DFT results

ordered In<sub>0.75</sub>Al<sub>0.25</sub>As [P-43m] | r2SCAN+rVV10 (remark: without LO-TO splitting) | highest zone-center phonon: 334 cm⁻¹
NiAs2O4 [P42/mbc] | r2SCAN+U (remark: without LO-TO splitting) | highest zone-center phonon: 826 cm⁻¹
SrMn<sub>3</sub>C<sub>4</sub>O<sub>12</sub> [R32] | r2SCAN+U (remark: has imaginary modes; without LO-TO splitting) | highest zone-center phonon: 1489 cm⁻¹
Ba<sub>3</sub>In<sub>2</sub>P<sub>4</sub>O<sub>16</sub> [P2<sub>1</sub>/c] | r2SCAN (remark: without LO-TO splitting) | highest zone-center phonon: 1117 cm⁻¹
Ni<sub>5</sub>Sr<sub>6</sub>O<sub>15</sub> [R32] | r2SCAN+U (remark: without LO-TO splitting) | highest zone-center phonon: 680 cm⁻¹
Bi2TeSe2 [R3m] | r2SCAN+rVV10 (remark: without LO-TO splitting) | highest zone-center phonon: 169 cm⁻¹; vs experiment: Bi2TeSe2 (alloy, rhombohedral tetradymite, mixed Se/Te outer layers, R-3m): highest zone-centre phonon 165 cm⁻¹ (Raman spectroscopy)
hexagonal gadolinium oxide [P-3m1] | r2SCAN (remark: without LO-TO splitting) | highest zone-center phonon: 475 cm⁻¹; vs experiment: Gd2O3 (Ia-3): highest zone-centre phonon 569 cm⁻¹ (powder, Raman)
Sr5OS4 [I4] | r2SCAN+rVV10 (remark: without LO-TO splitting) | highest zone-center phonon: 272 cm⁻¹